First-principles data

crystal & symmetry & system & lab value & theory & result \\
\hline
TiZn2Al5 & C2/m & -2% biaxial strain in the (010) plane & - & HSEsol & volume per atom 15 A^3/atom \\
1T-TiTe2 & P-3m1 & - & volume 26.76 Å³/atom (diffraction) & vdW-DF2 & volume per atom 31 A^3/atom \\
PbB2ZrO6 & R-3 & - & - & LAK & E_form -2.8 eV per atom \\
γ-Ge3N4 & - & - & - & HSE06 & volume per atom 10 A^3/atom \\